Relaxed structures from a DFT study of Cl on Se's site in As2Se3 (C2/m)

They can include metastable forms and reference structures, such as a clean host or a free molecule. Learned potentials proposed many of the starting structures, and made any amorphous part.

A periodic cell (As20ClSe29, charge +1), relaxed in r2SCAN+rVV10 with forces of up to 0.17 eV/Å left:
50
Lattice="-0.8078 0 9.4708 6.8407 -9.333 0.0162 6.8407 9.333 0.0162" pbc="T T T"
Se 5.06 -5.637 0.277
Se 5.075 -1.878 0.3
Se 5.042 1.919 0.334
Se 5.009 5.627 0.312
Se 11.868 -0.025 0.361
As 9.553 3.651 1.207
As 9.504 -3.672 1.28
As 2.766 -1.856 1.271
As 9.539 -0.013 1.385
As 2.744 1.926 1.351
Se 7.113 -7.456 2.743
Se 7.088 0.027 2.738
Se 7.076 -3.736 2.76
Se 7.147 3.794 2.76
Se 7.125 7.435 2.752
Se 10.271 -1.851 3.203
Se 3.482 0.017 3.204
Se 10.316 1.844 3.197
Se 3.472 3.739 3.252
Se 3.544 -3.778 3.359
As 8.041 -5.585 4.122
As 8.049 -1.842 4.114
As 1.244 0.002 4.081
As 8.095 1.872 4.103
As 8.029 5.611 4.165
As 4.566 -2.182 5.037
As 4.722 2.014 5.247
As 4.826 -5.744 5.412
As 4.813 5.657 5.412
As 11.705 -0.03 5.47
Se 9.408 -3.712 6.293
Se 2.546 -1.904 6.284
Se 9.451 0.003 6.309
Se 2.575 1.873 6.298
Se 9.432 3.687 6.33
Se 5.769 -3.793 6.571
Cl 5.866 0.316 6.558
Se 5.769 3.78 6.688
Se 5.788 7.463 6.843
Se 5.808 -7.536 6.865
As 3.399 -3.761 8.124
As 10.187 -1.85 8.202
As 3.43 0.031 8.191
As 10.225 1.816 8.189
As 3.346 3.761 8.171
Se 1.157 -0.027 9.141
Se 7.864 -5.596 9.193
Se 7.831 -1.867 9.198
Se 7.849 1.887 9.192
Se 7.921 5.601 9.156
